First-principles data

| Crystal | Space group | Case | Functional | Remark | Result | experiment |
|---|---|---|---|---|---|---|
| TiRhCuSi2 | I-4m2 | at the lattice parameters of ZrRhCuSi2 | HSE06 | - | calculated bandgap energy 0.00 eV | - |
| Zr2TiNi | P4mm | - | HSEsol | - | calculated bandgap energy 0.00 eV | - |
| CrSi2 | I4/mmm | - | LDA | - | atomic volume 11.3 Å³/atom | CrSi2 (P6422): volume = 12.02 Å³/atom (diffraction) |
| YSeO3F | P21/m | -0.75% uniaxial strain along [100] | SCAN0 | - | calculated minimum vertical band gap 6.531 eV | - |
| zinc-blende cadmium monoxide | - | - | PBE0-1/3 | - | calculated bandgap energy 2.35 eV | CdO (Fm-3m): optical gap = 2.5 eV (direct) |
| ordered Mg0.75Hg0.25Te | P-43m | external pressure of 2 GPa | PBEsol | - | calculated minimum vertical band gap 1.265 eV | - |
| HfTiNi3W | R3m | - | WC | - | density of states within about 0.4 eV of the Fermi energy 1.186 states/eV per atom | - |
| YInGe2O7 | C2 | - | LDA | - | calculated bandgap energy 2.91 eV | - |
| SrGa2P2 | P6_3/mmc | - | GW (G₀W₀@r2SCAN) | - | calculated bandgap energy 0.76 eV | - |
| H3OCl | R3m | - | LDA | doubtful: it relaxed to a cell whose proportions differ from the given one's by over 8% | minimum optical phonon frequency ω_min at the Γ point (imaginary modes negative) 213.7 1/cm | - |
| RbCd4P2As | R-3m | (0001) in-plane biaxial strain of +0.5% | r2SCANh | - | calculated minimum vertical band gap 0.690 eV; strain energy per atom 0.461 meV per atom; half-trace of the in-plane stress tensor (compression negative) 0.565 GPa | - |
| Nb2PtAl3 | Cmmm | -1% biaxial strain in the (001) plane | r2SCAN | - | longest Pt–X distance (X = first-shell neighbor) 2.964 Å; strain component in the direction normal to (001) 0.947 % | - |
| Rb4PbP2 | R-3m | - | PBEsol | - | density of states within about 0.2 eV of the Fermi energy 1.222 states/eV per atom; shear modulus (VRH average) 6.14 GPa; isotropic Young's modulus in the Voigt–Reuss–Hill (VRH) scheme 15.85 GPa; elastic constant C11 23.41 GPa; elastic constant C12 9.81 GPa; elastic constant C13 7.02 GPa | - |
| YScCuAg | F-43m | - | PBEsol | without LO-TO splitting | top zone-centre optical mode 190 1/cm | - |
| ordered GaP0.5As0.25Sb0.25 | P-42m | - | M08-HX | - | calculated minimum vertical band gap 2.998 eV | - |
| Nb2Ni | I4/mcm | - | PBEsol | - | atomic volume 15.2 Å³/atom | - |